{"compound": "TaAlO₄", "space_group": "Cmc2₁", "system": "-1.5% strain applied along the [001] axis", "method": "DFT-PBE", "average volume per atom [Å³/atom]": 12.1, "experiment": "unstrained TaAlO4 (C2/m): volume = 11.73 Å³/atom (diffraction)"}
{"compound": "MnHgS₂", "space_group": "P3m1", "method": "DFT (LDA)", "remark": "not the ground state", "calculated band gap [eV]": 0.00}
{"compound": "SrAs₂O₆", "space_group": "P3̄1m", "system": "under an applied pressure of 4 GPa", "method": "GW (G₀W₀@PBE)", "calculated band gap [eV]": 6.41}
{"compound": "PtCoSi₂", "space_group": "Pmn2₁", "method": "PW91", "remark": "doubtful: it includes the strain energy of another functional's geometry", "heat of formation [eV per atom]": -0.57}
{"compound": "AlTiO₃", "space_group": "R32", "method": "DFT-PBEsol", "remark": "doubtful: the average over energy may be far from the value at the Fermi level itself, and can even change the other way", "D(E) averaged from about 0.2 eV below to about 0.2 eV above E_F [states/eV per atom]": 0.408}
{"compound": "Mg6S4TeSe", "space_group": "R3", "method": "MACE-MPA-0 (machine-learned potential)", "lowest ω_opt(Γ) (< 0 if imaginary) [cm^-1]": 53.53}
{"compound": "BaMn2As2", "space_group": "I4/mmm", "system": "+0.5% biaxial strain in the (001) plane", "method": "DFT-PBEsol", "a [angstrom]": 4.030, "c lattice constant [angstrom]": 12.96, "ρ_calc [g/cc]": 6.265, "mean distance to the closest neighbouring atom [angstrom]": 2.641, "shortest Mn–neighbor distance in the first coordination shell [angstrom]": 2.453, "longest Mn–X distance (X = first-shell neighbor) [angstrom]": 2.453, "experiment": "unstrained BaMn2As2 (tetragonal ThCr2Si2-type, I4/mmm): a = 4.154, c = 13.415 Å (10 K, neutron powder diffraction)"}
{"compound": "ordered CaTe₀.₅Se₀.₅", "space_group": "P4/nmm", "method": "DFT-PBEsol", "calculated E_g (direct) [eV]": 1.355}